Computed values

Nb$_{2}$Ta$_{3}$C$_{5}$ [C2/m] by PBE → density of states within about 0.2 eV of the Fermi level 0.351 states/eV per atom
CdZnF$_{4}$ [Cmmm], at 9 GPa by PBEsol → lattice constant a 6.758 Å, lattice constant b 6.775 Å, lattice constant c 3.254 Å, density 5.657 g/cm³, mean distance to the nearest neighbour 2.006 Å, shortest distance from F to its first shell of neighbours 1.933 Å
WMoC$_{2}$ [P6$_{3}$/mmc], +0.75% biaxial strain in the (0001) plane by PET-OMat-S (machine-learned potential) → volume 10.7 Å³/atom
AlTaO$_{4}$ [Cmmm], +1% biaxial strain in the (100) plane by PBE → volume 10.8 Å³/atom [experiment: unstrained AlTaO4 (C2/m): volume 11.73 Å³/atom (diffraction)]
WMo$_{2}$N$_{3}$ [P6$_{3}$/mmc] by PET-OMat-S (machine-learned potential) → volume 10.1 Å³/atom
SrPbZr$_{2}$O$_{6}$ [P4/mmm] by PBEsol (remark: doubtful: it includes the strain energy of another functional's geometry) → formation energy -2.92 eV/atom
PbB$_{2}$GeO$_{6}$ [R$\bar{3}$] by PBEsol → volume 11.0 Å³/atom
SnSiO$_{4}$ [R$\bar{3}$m] by rigid-ion Morse (force field) → elastic constant C44 17.24 GPa, Poisson's ratio (Hill average) 0.393, longitudinal speed of sound in a polycrystal 7.021 km/s, transverse speed of sound in a polycrystal 2.951 km/s, elastic Debye temperature 351.8 K
wurtzite GaSb, -2% biaxial strain in the (10-10) plane by PET-OMAD-S (machine-learned potential) → energy relative to the unstrained cell 6.936 meV/atom, mean in-plane stress, positive in tension -1.993 GPa
B2Al2Sb3As [R3m] by PBE → density of states within about 0.2 eV of the Fermi level 0.087 states/eV per atom
Sc$_{2}$InGaO$_{6}$ [P$\bar{3}$m1] by PBEsol (remark: without LO-TO splitting) → highest zone-center phonon 655 cm-1
InGaNSb [R3m], +2.4% biaxial strain in the (0001) plane, other dimensions held by PBE → density of states within about 0.2 eV of the Fermi level 0.218 states/eV per atom
InAl2P3 [Pmm2], +3% uniaxial strain along [010] by MACE-MPA-0 (machine-learned potential) → energy relative to the unstrained cell 6.803 meV/atom, uniaxial stress, positive in tension 3.186 GPa
TiSi$_{4}$C$_{5}$ [P3m1] by SCAN → electron effective mass 1.02 m_e
TiV [R$\bar{3}$m] by PBE → formation energy 0.19 eV/atom
YInGa$_{2}$Al$_{2}$P$_{6}$ [Cm], -0.8% biaxial strain in the (010) plane by PBEsol → theoretical band gap 1.20 eV
Al$_{2}$PSb [R3m], -2% biaxial strain in the (0001) plane by PBEsol → energy relative to the unstrained cell 8.850 meV/atom, mean in-plane stress, positive in tension -2.941 GPa
CsZnF3 [Pm-3m] by SCAN → formation energy -2.75 eV/atom
GaAl$_{2}$N$_{3}$ [Cm] by PBE0@PBE → theoretical band gap 5.27 eV [experiment: GaAl2N3 (alloy, P63mc): band gap 4.87 eV (film, optical transmittance and reflectance)]
NaCrO2 [C2/m] by PBEsol → electron effective mass 1.58 m_e
KNbO$_{3}$ [P4mm], +2% uniaxial strain along [100], other dimensions held by HSE06@PBE → theoretical smallest direct gap 4.225 eV
MgZnAsI [P3m1] by PBE+D3(BJ) → density 4.253 g/cm³, mean distance to the nearest neighbour 2.557 Å, lattice constant a 4.196 Å, lattice constant c 7.464 Å, mean distance from the Mg site to its first shell of neighbours 2.504 Å
Mg2Cd3S4Se [R3m] by PBEsol → hole mass (harmonic mean over directions) 0.451 m_e
SbF3 [Fm-3m] by mBJ → electron effective mass 0.66 m_e
double perovskite NaLa$_{2}$TaO$_{6}$ by PBEsol → volume 13.7 Å³/atom
CuSn [P6$_{3}$/mmc], on the lattice of AuSn by LAK → density of states within about 0.2 eV of the Fermi level 0.425 states/eV per atom, mean Fermi velocity 10.08 10⁵ m/s
IrCuAl$_{6}$ [P$\bar{6}$m2], at 1.5 GPa by PBE → volume 15.4 Å³/atom
B6N5P [Cm], -2% biaxial strain in the (010) plane by r2SCAN+D3(BJ)-ATM → electron effective mass 0.42 m_e
TiNbGe2Si2 [C2] by PET-MAD-S 1.6 (machine-learned potential) → volume 15.1 Å³/atom
SnSiGe$_{2}$ [P3m1] by PBEsol → formation energy 0.10 eV/atom
Mg$_{2}$CdZnS$_{4}$ [Cm] by MACE-MPA-0 (machine-learned potential) → volume 23.1 Å³/atom
tetragonal PbTiO$_{3}$ [P4mm], +1.2% biaxial strain in the (100) plane by PBEsol (remark: without LO-TO splitting) → highest zone-center phonon 667 cm-1 [experiment: unstrained PbTiO3 (tetragonal, P4mm): highest zone-centre phonon 794 cm⁻¹ (single crystal, A1(LO3) mode, Raman)]